Within DFT-r2SCAN, CrPt5 (P4/mmm) (remark: without LO-TO splitting) is found to have a highest-frequency Γ mode without LO–TO splitting of 260 cm⁻¹.

FeB-type MnB (Pnma) (+1% biaxial strain in the (100) plane) was studied in DFT-r2SCAN, where its unit-cell parameter a equals 5.439 Å, its b-axis lattice constant equals 2.986 Å, its c-axis lattice parameter equals 4.148 Å, its crystal density equals 6.482 g cm⁻³, its ⟨dNN⟩ equals 1.988 Å and its smallest first-neighbour distance of manganese equals 2.165 Å. Experimentally, MnB (Pnma) has a = 5.58, b = 2.98, c = 4.15 Å (room-temperature XRD, on the paper's own axes). Experimentally, unstrained MnB (Pnma) has a density of 6.2 g/cm³ (288 K).

Within SevenNet-l3i5 (machine-learned potential), Lu3AgO6 (P-1) is found to have a B0 of 146 GPa.

Within DFT-PBEsol, Hf2Zr2P (P-3m1) is found to have a ΔEf of -0.5 eV per atom.

Within DFT-PBEsol, Rh4Sn3Pb5 (P-43m) (-1.2% uniaxial strain along [110]) (remark: without LO-TO splitting) is found to have a highest-frequency Γ mode without LO–TO splitting of 160 cm⁻¹.

HfSnS2Se2 (Cm) was studied in rVV10, where its ΔEf equals -0.9 eV per atom.

Within B1WC, Hg2ZnTe3 (Imm2) is found to have a calculated lowest direct band-gap energy E_dir of 0.480 eV.

Y3LuZn2In2 (I4mm) was studied in DFT-r2SCAN, where its electronic density of states near the Fermi level (within about 0.4 eV) equals 0.573 states/eV per atom, its highest phonon frequency at q = 0 for the cell used in the calculation equals 182.1 cm⁻¹ and its excess enthalpy over a mechanical mixture of P4/mmm Y2ZnIn and P4/mmm Lu2ZnIn equals 1.133 meV per atom.

Within PET-OMAD-S (machine-learned potential), La2AlSi2 (Immm) is found to have a wavenumber of the lowest-lying optical phonon at the Brillouin zone centre (negative if imaginary) of 86.46 cm⁻¹.

LiLa2AuO2Te2 (P-4m2) (biaxially strained by +1.5% in the (001) plane, cell otherwise fixed) was studied in r²SCAN+D3(BJ) (remark: without LO-TO splitting), where its highest-frequency Γ mode without LO–TO splitting equals 401 cm⁻¹.

Within r²SCANh, RbLaIn2Cl6 (R3) is found to have a calculated band gap Eg of 4.5 eV.

Within PET-OMat-S (machine-learned potential), Cd2PbSTe2 (P3m1) is found to have a V/N of 36 Å³ per atom.

Within DFT (LDA), CsLiSe (P-6m2) is found to have a V/N of 28 Å³ per atom.

PbAgBi (P63mc) was studied in DFT-HSE06, where its wavenumber of the lowest-lying optical phonon at the Brillouin zone centre (negative if imaginary) equals 31.67 cm⁻¹.

K2Ba2AsP (P-4m2) was studied in WC (remark: doubtful), where its hole effective mass mh* harmonically averaged over directions equals 1.226 m_e.

Within DFT-r2SCAN, SnSi7 (P-4m2) ((001) plane strained biaxially by +1.2%) is found to have a calculated band gap Eg of 0.4 eV.

Ta2AlC MAX phase (P63/mmc) (-2.4% biaxial strain in the (10-10) plane) was studied in DFT-r2SCAN, where its wavenumber of the lowest-lying optical phonon at the Brillouin zone centre (negative if imaginary) equals 70.78 cm⁻¹.

Within DFT-PBEsol, Ga2Al2N3P (Cmm2) is found to have a polycrystalline shear wave velocity of 4.411 km s⁻¹ and a θD from elastic constants of 622.0 K.

Within r²SCAN+D3(BJ), Zn2AsI (I-42d) is found to have an electron effective mass m* of 0.14 m_e.

magnesium orthogermanate (Mg2GeO4) (Fd-3m) was studied in PET-OMat-S (machine-learned potential), where its mean phonon thermal conductivity κph at a temperature of 300 K equals 30.16 W/m·K and its mean phonon thermal conductivity κph at 300 K, excluding phonon-isotope scattering equals 31.44 W/m·K.

Y3Au2Ag (P4/mmm) was studied in DFT-PBEsol (remark: without LO-TO splitting), where its highest-frequency Γ mode without LO–TO splitting equals 167 cm⁻¹.

Within optPBE-vdW, HfZrSe3Te (P3m1) (-1% biaxial strain in the (0001) plane) is found to have a V/N of 27 Å³ per atom.

Ba2CrNbO6 (Fm-3m) was studied in MS1 (remark: not the ground state), where its V/N equals 13 Å³ per atom.

Cs4Cu3Ag (Pmm2) was studied in MACE-MPA-0 (machine-learned potential), where its Voigt–Reuss–Hill shear modulus equals 5.47 GPa, its Hill-averaged Young's modulus equals 14.17 GPa, its highest phonon frequency at q = 0 for the cell used in the calculation equals 179.5 cm⁻¹, its Voigt-Reuss-Hill Poisson ratio ν_VRH equals 0.295, its polycrystalline P-wave velocity equals 2.151 km s⁻¹ and its polycrystalline shear wave velocity equals 1.159 km s⁻¹.

Ba2BiSbO5 (P21) was studied in DFT-HSE06, where its B0 equals 43 GPa.

Within DFT-r2SCAN, Zr3Ti2Ag (P4/mmm) is found to have a unit-cell parameter a of 3.101 Å, a c-axis lattice parameter of 12.61 Å, a crystal density of 6.538 g cm⁻³, a ⟨dNN⟩ of 3.011 Å and a mean Ag–neighbor distance (12 nearest neighbors) of 3.073 Å.

Within DFT-r2SCAN, ScO2 (P-1) (+3% uniaxial strain along [001], other dimensions held) is found to have a wavenumber of the lowest-lying optical phonon at the Brillouin zone centre (negative if imaginary) of 69.26 cm⁻¹.

MoPt2 (Fd-3m) was studied in r²SCAN-L, where its V/N equals 16 Å³ per atom. In experiments on MoPt2 (Immm), the volume is 15.06 Å³/atom (diffraction).

Hf5TiS6 (P-62m) (+2% biaxial strain in the (0001) plane) was studied in DFT-r2SCAN, where its calculated band gap Eg equals 0.0 eV.

Within DFT-PBEsol, Pd2P (Fm-3m) is found to have a θD from elastic constants of 291.9 K.

Within revPBE0, Mn3ZnS2Te2 (Pm) (shear strain of +2.4% between the [001] and [010] directions) is found to have a magnetic moment per atom of 0.0 μB/atom.

NbSe2H (R3m) was studied in r²SCAN+rVV10, where its electron effective mass m* equals 0.60 m_e.